Simulation summary

GaHfNiPd (space group F-43m) | PBEsol | bulk modulus: 174 GPa
Co$_5$Cu$_4$La$_2$Ni (space group Cmmm) | r²SCAN | spin polarisation near the Fermi level: -40.67 % | largest spin moment on one atom: 1.729 μB | energy of mixing from LaNi3Cu2 and LaCo3Cu2 in the P6/mmm structure: 8.838 meV/atom
MgZn2In2O6 (space group R3m), +2% biaxial strain in the (11-20) plane | MACE-MPA-0 (machine-learned potential) | energy relative to the unstrained cell: 5.508 meV/atom | mean in-plane stress, positive in tension: 3.336 GPa
CGeSi$_6$ (space group R3m), uniaxially strained by +2.4% along [1-100] | PET-OMat-S (machine-learned potential) | lowest optical phonon at the zone centre (negative if imaginary): 85.57 cm⁻¹
Pb6CdSTe6 (space group R3m), +0.75% biaxial strain in the (0001) plane | MACE-MPA-0 (machine-learned potential) | volume: 33.4 Å³ per atom
beta-Lu$_2$O$_7$Si$_2$, pressurized to 12 GPa | r2SCAN-L | calculated smallest direct gap: 5.016 eV; vs measured: Lu2O7Si2 (C2/m) at ambient pressure: optical gap = 7.15 eV (10 K, exciton peak in synchrotron VUV luminescence excitation)
Br$_4$CaCl$_2$Li$_2$Mg (space group P1) | r²SCAN | density: 3.143 g/cm³ | mean distance to the nearest neighbour: 2.555 Å | lattice constant a: 6.695 Å | lattice constant b: 6.802 Å | lattice constant c: 7.329 Å | mean distance from Cl to its 4 nearest neighbours: 2.702 Å
Hf4AsN2S (space group P-6m2) | optB88-vdW | calculated band gap: 0.00 eV
Mg$_6$SSe$_2$Te$_3$ (space group Pm) | r²SCAN | density: 3.420 g/cm³ | mean distance to the nearest neighbour: 2.594 Å | lattice constant a: 7.531 Å | lattice constant b: 4.358 Å | lattice constant c: 10.63 Å | β of the conventional cell: 90.55 °
Be2CdZnTe4 (space group P3m1) | SevenNet-0 (machine-learned potential) (remark: without LO-TO splitting) | highest zone-center phonon: 442 cm⁻¹
Al$_2$Mo$_3$W$_3$ (space group R32) | PET-OMAD-S (machine-learned potential) | elastic constant C44: 149.7 GPa | Poisson's ratio (Hill average): 0.266 | longitudinal speed of sound in a polycrystal: 5.784 km/s | transverse speed of sound in a polycrystal: 3.265 km/s | elastic Debye temperature: 438.1 K
Na2HfWO6 (space group R-3) | HSE06 | volume: 12.0 Å³ per atom